DFT results

Within optPBE-vdW, ThNF [R-3m, #166] (+2.25% equibiaxial strain in (0001)) (remark: without LO-TO splitting) is found to have an ω_max(Γ) of 554 cm^-1.
Within r²SCAN, PbNb2O6 [C2/m, #12] (remark: without LO-TO splitting) is found to have an ω_max(Γ) of 834 cm^-1.
Within MACE-MPA-0 (machine-learned potential), Pb2SnMgSe4 [Pm, #6] (remark: without LO-TO splitting) is found to have an ω_max(Γ) of 267 cm^-1.
Within r²SCAN, In3AlAs2Sb2 [P3m1, #156] (under uniaxial strain of +1% in the [0001] direction) (remark: without LO-TO splitting) is found to have an ω_max(Γ) of 333 cm^-1.
Within GGA-PBEsol, magnetite (Fe3O4) [Fd-3m, #227] (at 5 GPa) (remark: doubtful: the run may have ended in a false, metastable or unconverged electronic or spin state; without LO-TO splitting) is found to have an ω_max(Γ) of 644 cm^-1. Measurements on Fe3O4 (cubic spinel (above Verwey transition), Fd-3m) at ambient pressure find a highest zone-centre phonon of 670 cm⁻¹ (single crystal, 150 K, polarized Raman scattering).
Within rVV10, AuSeH [P-1, #2] (remark: without LO-TO splitting) is found to have an ω_max(Γ) of 4151 cm^-1.
Heusler TiFe2Sn [Fm-3m] (+1.8% shear strain between [001] and [110]) was studied in MACE-MPA-0 (machine-learned potential) (remark: without LO-TO splitting), where its ω_max(Γ) equals 249 cm^-1.
Sc2LuAlO6 [R-3, #148] was studied in r²SCAN (remark: without LO-TO splitting), where its ω_max(Γ) equals 675 cm^-1.
Within GAM, Cs5AuO2Te [P4/mmm] (remark: without LO-TO splitting) is found to have an ω_max(Γ) of 494 cm^-1.
NaAgPtBr6 [P312, #149] was studied in r²SCAN (remark: without LO-TO splitting), where its ω_max(Γ) equals 219 cm^-1.
Within GFN1-xTB (tight binding), ordered In0.25Ga0.75P [P3m1, #156] (remark: without LO-TO splitting) is found to have an ω_max(Γ) of 364 cm^-1.
InVO4 [Cmcm] was studied in r²SCAN (remark: without LO-TO splitting), where its ω_max(Γ) equals 943 cm^-1. In the lab, it shows a highest zone-centre phonon of 918 cm⁻¹ (Raman).
PbGe4C [I-4m2, #119] (at 3 GPa) was studied in HSE (remark: without LO-TO splitting), where its ω_max(Γ) equals 496 cm^-1.
TlSe-type InGaTe2 [I4/mcm] was studied in GGA-PBEsol (remark: without LO-TO splitting), where its ω_max(Γ) equals 218 cm^-1.
Within HSE, Fr2ZnF5 [P4/mmm, #123] (under uniaxial strain of +2% in the [110] direction) (remark: without LO-TO splitting) is found to have an ω_max(Γ) of 471 cm^-1.
Within PET-OMat-S (machine-learned potential), Zr2PdSb3 [P-4m2] (+1.5% biaxial strain in the (001) plane) (remark: without LO-TO splitting) is found to have an ω_max(Γ) of 182 cm^-1.
Within r²SCAN+D3(BJ), SNF [P-421c, #114] (at 4 GPa) (remark: without LO-TO splitting) is found to have an ω_max(Γ) of 1173 cm^-1.
Within HSEsol, Rb2Cu2HfS4 [C222, #21] (under uniaxial strain of -1.5% in the [001] direction) (remark: without LO-TO splitting) is found to have an ω_max(Γ) of 396 cm^-1.
ScAgZnAl [F-43m, #216] was studied in LDA (remark: without LO-TO splitting), where its ω_max(Γ) equals 249 cm^-1.
CoAl4 [R-3m, #166] was studied in r²SCAN (remark: without LO-TO splitting), where its ω_max(Γ) equals 353 cm^-1.
InGa2P3 [I-4m2, #119] (+1.2% equibiaxial strain in (001)) was studied in r²SCAN (remark: without LO-TO splitting), where its ω_max(Γ) equals 358 cm^-1.
P4Se3 [Pnma, #62] (at the lattice parameters of As4Se3) was studied in HSE06+D3(BJ) (remark: without LO-TO splitting), where its ω_max(Γ) equals 514 cm^-1.
Within GGA-PBEsol, Hf2NbMo3 [R-3m, #166] (remark: without LO-TO splitting) is found to have an ω_max(Γ) of 339 cm^-1.
Within GGA-PBEsol, 4H-SiC [P63mc, #186] (+0.5% equibiaxial strain in (10-10)) (remark: without LO-TO splitting) is found to have an ω_max(Γ) of 898 cm^-1. When unstrained SiC (3C (zinc blende), F-43m) is measured, the highest zone-centre phonon is 797.5 cm⁻¹ (292 K, FTIR reflectance).
PtPdAgGa [P4mm, #99] was studied in GGA-PBEsol (remark: without LO-TO splitting), where its ω_max(Γ) equals 225 cm^-1.
WN [Pnma, #62] was studied in r²SCAN (remark: without LO-TO splitting), where its ω_max(Γ) equals 639 cm^-1.
Ti3InN [Pm-3m] (+2% biaxial strain in the (001) plane) was studied in GGA-PBEsol (remark: without LO-TO splitting), where its ω_max(Γ) equals 643 cm^-1.
Within r²SCAN, AgCu2PTe4 [I-42m, #121] (remark: without LO-TO splitting) is found to have an ω_max(Γ) of 301 cm^-1.
Within GGA-PBEsol, Li2PtSn [F-43m, #216] (remark: without LO-TO splitting) is found to have an ω_max(Γ) of 387 cm^-1.
Within r²SCAN, KLiO2 [P63/mmc] (remark: without LO-TO splitting) is found to have an ω_max(Γ) of 889 cm^-1.
KLiCu2Br4 [I222] (+1% uniaxial strain along [010], other dimensions held) was studied in GGA-PBEsol (remark: without LO-TO splitting), where its ω_max(Γ) equals 304 cm^-1.
Y2Co2CSi2 [C2/m, #12] (at 1.5 GPa) was studied in PET-OMat-S (machine-learned potential) (remark: without LO-TO splitting), where its ω_max(Γ) equals 865 cm^-1.